Simulation summary

Within revPBE, alpha-Zr is found to have a longitudinal speed of sound of 4.66 km/s, a transverse speed of sound of 2.38 km/s and a Debye temperature of 275 K. When it is measured, the longitudinal speed of sound is 4.7 km/s, the transverse speed of sound is 2.3 km/s and the Debye temperature is 291 K (calorimetric, low-temperature limit).
Within LAK, rhombohedral Sb (R-3m) (remark: it relaxed far from the starting structure) is found to have a longitudinal speed of sound of 2.34 km/s, a transverse speed of sound of 1.32 km/s and a Debye temperature of 114 K. Experimentally, it has a longitudinal speed of sound of 3.14 km/s (298 K), a transverse speed of sound of 1800 m/s (α-As type) and a Debye temperature of 200 K (calorimetric, heat capacity Debye fit).
Within RPBE, Y2Fe14B (P42/mnm) is found to have a longitudinal speed of sound of 5.73 km/s, a transverse speed of sound of 3.19 km/s and a Debye temperature of 441 K. Measurements on Y2Fe14B (P42/mnm) find a Debye temperature of 429 K (298 K).
Cs2CuCl4 (Pnma) was studied in rev-vdW-DF2, where its longitudinal speed of sound equals 2.48 km/s, its transverse speed of sound equals 1.19 km/s and its Debye temperature equals 123 K.
LuCo3B2 (P6/mmm) was studied in MS2, where its longitudinal speed of sound equals 6.44 km/s, its transverse speed of sound equals 3.85 km/s and its Debye temperature equals 580 K. Experimentally, it has a Debye temperature of 476 K (calorimetric, specific heat).
rocksalt RbI was studied in rVV10, where its longitudinal speed of sound equals 2.40 km/s, its transverse speed of sound equals 1.26 km/s and its Debye temperature equals 103 K. As measured, it has a longitudinal speed of sound of 2.25 km/s (at 298 K), a transverse speed of sound of 1.179 km/s (NaCl structure, polycrystal, derived from elastic constants and density, VRH average) and a Debye temperature of 100.8 K (NaCl structure, from elastic constants).
Ru was studied in vdW-DF2, where its longitudinal speed of sound equals 6.34 km/s, its transverse speed of sound equals 3.69 km/s and its Debye temperature equals 496 K. Measurements on it find a longitudinal speed of sound of 6530 m/s (hcp, 293 K), a transverse speed of sound of 3740 m/s (hcp) and a Debye temperature of 600 K (0 K).
type-I clathrate K4Si23 was studied in revPBE+D3, where its longitudinal speed of sound equals 7.94 km/s, its transverse speed of sound equals 4.77 km/s and its Debye temperature equals 582 K. Experiment gives K4Si23 (Pm-3n) a Debye temperature of 577 K (type-I clathrate).
Within LAK, hcp Dy (P63/mmc) is found to have a longitudinal speed of sound of 3.25 km/s, a transverse speed of sound of 1.96 km/s and a Debye temperature of 198 K. Measurements on Dy (P63/mmc) find a longitudinal speed of sound of 2960 m/s (hcp, 293 K), a transverse speed of sound of 1.733 km/s (293 K) and a Debye temperature of 186 K (low-temperature value).
chalcopyrite AgGaS2 was studied in LAK, where its longitudinal speed of sound equals 4.63 km/s, its transverse speed of sound equals 2.28 km/s and its Debye temperature equals 268 K. In the lab, it shows a Debye temperature of 255 K (single crystal).
Within vdW-DF-cx, 1T-CrTe2 (P-3m1) is found to have a longitudinal speed of sound of 3.26 km/s, a transverse speed of sound of 1.77 km/s and a Debye temperature of 199 K.
hexagonal WC (P-6m2) was studied in DFT-PBEsol, where its longitudinal speed of sound equals 7.13 km/s, its transverse speed of sound equals 4.33 km/s and its Debye temperature equals 652 K. In the lab, it shows a longitudinal speed of sound of 7.18 km/s (ceramic, 98.5% dense, sound velocity measurement), a transverse speed of sound of 3980 m/s, or 3.98 km/s and a Debye temperature of 493 K (hexagonal, calorimetric, computed per mole of metal atoms only, low-temperature specific heat).
Within BEEF-vdW, Ba2Cu3O4Cl2 (I4/mmm) is found to have a longitudinal speed of sound of 4.10 km/s, a transverse speed of sound of 2.18 km/s and a Debye temperature of 249 K.
ZnWO4 (P2/c) was studied in rev-vdW-DF2, where its longitudinal speed of sound equals 5.29 km/s, its transverse speed of sound equals 2.59 km/s and its Debye temperature equals 384 K.
KCl was studied in optB88-vdW, where its longitudinal speed of sound equals 4.13 km/s, its transverse speed of sound equals 2.30 km/s and its Debye temperature equals 232 K. In experiments on it, the longitudinal speed of sound is 3.92 km/s (298 K), the transverse speed of sound is 2.183 km/s (rock salt, single crystal, 297 K, Hill average of single-crystal elastic constants, resonance) and the Debye temperature is 227 K (from elastic constants at ordinary temperatures).
Within rev-vdW-DF2, Ba (Im-3m) is found to have a longitudinal speed of sound of 2.12 km/s, a transverse speed of sound of 1.26 km/s and a Debye temperature of 101 K. As measured, Ba (Im-3m) has a longitudinal speed of sound of 2080 m/s (295 K), a transverse speed of sound of 1160 m/s, or 1.16 km/s (W type (bcc)) and a Debye temperature of 111 K (calorimetric, low-temperature limit).
Within r2SCAN+rVV10, MgCu2-type ZrZn2 is found to have a longitudinal speed of sound of 5.39 km/s, a transverse speed of sound of 3.17 km/s and a Debye temperature of 412 K. In experiments on ZrZn2 (Fd-3m), the Debye temperature is 327 K (cubic Laves phase, MgCu2 type, polycrystal, calorimetric, at 0 K, zero field).
Within rev-vdW-DF2, spinel LiTi2O4 (Fd-3m) is found to have a longitudinal speed of sound of 7.81 km/s, a transverse speed of sound of 4.29 km/s and a Debye temperature of 646 K. When it is measured, the Debye temperature is 685 K (spinel, 10 K, calorimetric, specific heat T^3 term).
Within DFT-PBE, antifluorite Mg2Ge is found to have a longitudinal speed of sound of 5.91 km/s, a transverse speed of sound of 3.74 km/s and a Debye temperature of 436 K. When Mg2Ge (Fm-3m) is measured, the Debye temperature is 492 K (single crystal, from elastic constants).
half-Heusler TiCoSb (F-43m) was studied in LAK, where its longitudinal speed of sound equals 5.98 km/s, its transverse speed of sound equals 3.44 km/s and its Debye temperature equals 438 K. In the lab, it shows a longitudinal speed of sound of 5.691 km/s (half-Heusler, ceramic), a transverse speed of sound of 3.237 km/s and a Debye temperature of 416 K (polycrystal, from elastic constants, from speeds of sound).
Within AM05, V (Im-3m) is found to have a longitudinal speed of sound of 6.14 km/s, a transverse speed of sound of 2.39 km/s and a Debye temperature of 334 K. Measurements on it find a longitudinal speed of sound of 6.017 km/s (polycrystal, ultrasonic), a transverse speed of sound of 2.8 km/s and a Debye temperature of 380 K (compiled low-temperature limit).
cubic Mg2Si was studied in OFR2, where its longitudinal speed of sound equals 7.85 km/s, its transverse speed of sound equals 4.94 km/s and its Debye temperature equals 588 K. In the lab, it shows a Debye temperature of 450 K.
Within r2SCAN+D3, Mg2Pb (Fm-3m) is found to have a longitudinal speed of sound of 4.07 km/s, a transverse speed of sound of 2.51 km/s and a Debye temperature of 278 K. Measurements on it find a Debye temperature of 275 K (from elastic constants, from measured elastic constants).
cubic FeS2 was studied in DFT-PBEsol, where its longitudinal speed of sound equals 8.57 km/s, its transverse speed of sound equals 5.39 km/s and its Debye temperature equals 754 K. Measurements on FeS2 (Pa-3) find a longitudinal speed of sound of 8.1 km/s (pyrite, isotropic polycrystalline average), a transverse speed of sound of 5.18 km/s (pyrite) and a Debye temperature of 630 K (cubic, calorimetric).